Calculated properties

formula & space group & functional & remark & result & expt. \\
\hline
CsCl-type thallium bromide & Pm3̄m & RPBE & - & isotropic shear modulus 3.72 GPa; isotropic Young's modulus 10.2 GPa; isotropic Poisson's ratio 0.369; elastic constant C11 28.3 GPa; elastic constant C12 5.2 GPa; elastic constant C13 5.2 GPa & shear modulus = 8.79 GPa (CsCl type, single crystal, 300 K, Hill average of single-crystal constants, ultrasonic pulse), Young's modulus = 23 GPa, Poisson's ratio = 0.32, C11 = 37.6 GPa (cubic, single crystal, 298 K), C12 = 14.58 GPa (cubic, single crystal, 298 K) \\
hcp scandium & - & revPBE & - & isotropic shear modulus 29.1 GPa; isotropic Young's modulus 73.5 GPa; isotropic Poisson's ratio 0.264; elastic constant C11 89.5 GPa; elastic constant C12 31.7 GPa; elastic constant C13 36.5 GPa & shear modulus = 29.4 GPa (α, hcp, 300 K), Young's modulus = 75.5 GPa (296 K, low reliability), Poisson's ratio = 0.269, C11 = 98.6 GPa (single crystal, 300 K), C12 = 45.7 GPa (α, hexagonal close-packed, single crystal, 293 K, adiabatic), C13 = 29.4 GPa (single crystal) \\
LaRu4Sb12 & Im-3 & optB86b-vdW & - & isotropic shear modulus 51.1 GPa; isotropic Young's modulus 131 GPa; isotropic Poisson's ratio 0.281; elastic constant C11 199 GPa; elastic constant C12 50.2 GPa; elastic constant C13 50.2 GPa & C11 = 167.6 GPa (single crystal, 77 K, ultrasound) \\
zinc-blende copper(I) chloride & - & optB86b-vdW & - & isotropic shear modulus 7.44 GPa; isotropic Young's modulus 21.4 GPa; isotropic Poisson's ratio 0.436; elastic constant C11 61.9 GPa; elastic constant C12 52.3 GPa; elastic constant C13 52.3 GPa & shear modulus = 8.9 GPa, Young's modulus = 24.8 GPa, Poisson's ratio = 0.396 (zincblende, Hill average from single-crystal stiffnesses, ultrasonic pulse), C11 = 45.4 GPa (cubic, single crystal, 298 K), C12 = 36.3 GPa (sphalerite) \\
cubic yttrium oxide & - & revTPSS & - & isotropic shear modulus 62.6 GPa; isotropic Young's modulus 164 GPa; isotropic Poisson's ratio 0.307; elastic constant C11 210 GPa; elastic constant C12 106 GPa; elastic constant C13 106 GPa & shear modulus = 66.3 GPa (single crystal, 295 K, Brillouin spectroscopy), Young's modulus = 170 GPa (ceramic), Poisson's ratio = 0.3, C11 = 223.6 GPa (single crystal, 295 K, Brillouin spectroscopy), C12 = 101 GPa (cubic, single crystal, 298 K) \\
antigorite (Mg₄₈Si₃₄O₁₄₇H₆₂) & - & PBE+D3 & it relaxed far from the starting structure & isotropic shear modulus 39.3 GPa; isotropic Young's modulus 98.4 GPa; isotropic Poisson's ratio 0.253; elastic constant C11 97.7 GPa; elastic constant C12 16.4 GPa; elastic constant C13 18.8 GPa & - \\
Mo₂BC (molybdenum borocarbide) & Cmcm & DFT-r2SCAN & - & isotropic shear modulus 195 GPa; isotropic Poisson's ratio 0.255; elastic constant C11 559 GPa; elastic constant C12 213 GPa; elastic constant C33 586 GPa; elastic constant C66 184 GPa & - \\
chalcopyrite zinc tin phosphide & I4̄2d & DFT-PBE & - & isotropic shear modulus 38.9 GPa; isotropic Young's modulus 97.3 GPa; isotropic Poisson's ratio 0.250; elastic constant C11 99.1 GPa; elastic constant C12 47.3 GPa; elastic constant C13 47.4 GPa & - \\
zircon gadolinium vanadate & - & AM05 & - & isotropic shear modulus 46.4 GPa; isotropic Young's modulus 124 GPa; isotropic Poisson's ratio 0.337; elastic constant C11 223 GPa; elastic constant C12 43.8 GPa; elastic constant C13 82.3 GPa & - \\
CsMnBr₃ (cesium manganese bromide) & P6₃/mmc & revTPSS & - & isotropic shear modulus 5.51 GPa; isotropic Young's modulus 14.2 GPa; isotropic Poisson's ratio 0.290; elastic constant C11 20.6 GPa; elastic constant C12 6.3 GPa; elastic constant C13 3.5 GPa & - \\
wulfenite (lead molybdate) & I4₁/a & r²SCANh & - & isotropic shear modulus 26.3 GPa; isotropic Young's modulus 70.7 GPa; isotropic Poisson's ratio 0.346; elastic constant C11 114 GPa; elastic constant C12 72.4 GPa; elastic constant C13 55.5 GPa & shear modulus = 25 GPa (wulfenite, single crystal, 298 K, isotropic average), Young's modulus = 66 GPa, Poisson's ratio = 0.348 (298 K, Hill average from single-crystal elastic constants, ultrasonic pulse), C11 = 109.2 GPa (experiment of Coquin 1971), C12 = 68 GPa (ultrasound velocities), C13 = 50.7 GPa (single crystal, 293 K) \\
Os₄CeP₁₂ & Im3̄ & DFT-r2SCAN & - & isotropic shear modulus 131 GPa; isotropic Young's modulus 319 GPa; isotropic Poisson's ratio 0.217; elastic constant C11 367 GPa; elastic constant C12 98.9 GPa; elastic constant C13 98.9 GPa & - \\
Rh & Fm-3m & LAK & - & isotropic shear modulus 131 GPa; isotropic Young's modulus 329 GPa; isotropic Poisson's ratio 0.255; elastic constant C11 355 GPa; elastic constant C12 157 GPa; elastic constant C13 157 GPa & shear modulus = 154.2 GPa (single crystal, Voigt average of elastic constants measured at room temperature), Young's modulus = 378.54 GPa, Poisson's ratio = 0.26 (polycrystal, 295 K), C11 = 413 GPa (single crystal), C12 = 194 GPa (fcc, 300 K) \\
NdB₆ (neodymium hexaboride) & Pm3̄m & optB86b-vdW & - & isotropic shear modulus 108 GPa; isotropic Young's modulus 270 GPa; isotropic Poisson's ratio 0.246; elastic constant C11 466 GPa; elastic constant C12 32.3 GPa; elastic constant C13 32.3 GPa & C11 = 469 GPa (single crystal, 200 K, ultrasonic), C12 = 73 GPa (single crystal, 200 K, ultrasonic) \\
andradite (Fe₂Ca₃Si₃O₁₂) & - & vdW-DF2 & - & isotropic shear modulus 73.5 GPa; isotropic Young's modulus 186 GPa; isotropic Poisson's ratio 0.263; elastic constant C11 236 GPa; elastic constant C12 78.7 GPa; elastic constant C13 78.7 GPa & shear modulus = 90 GPa (andradite, garnet, single crystal, 298 K, 96 mol% andradite), C11 = 289 GPa (andradite, garnet, single crystal, 298 K, 96 mol% andradite), C12 = 92 GPa (andradite, garnet, single crystal, 298 K, 96 mol% andradite) \\
monoclinic zinc tungstate & - & rVV10 & - & isotropic shear modulus 50.0 GPa; isotropic Young's modulus 135 GPa; isotropic Poisson's ratio 0.347; elastic constant C11 217 GPa; elastic constant C12 104 GPa; elastic constant C13 113 GPa & - \\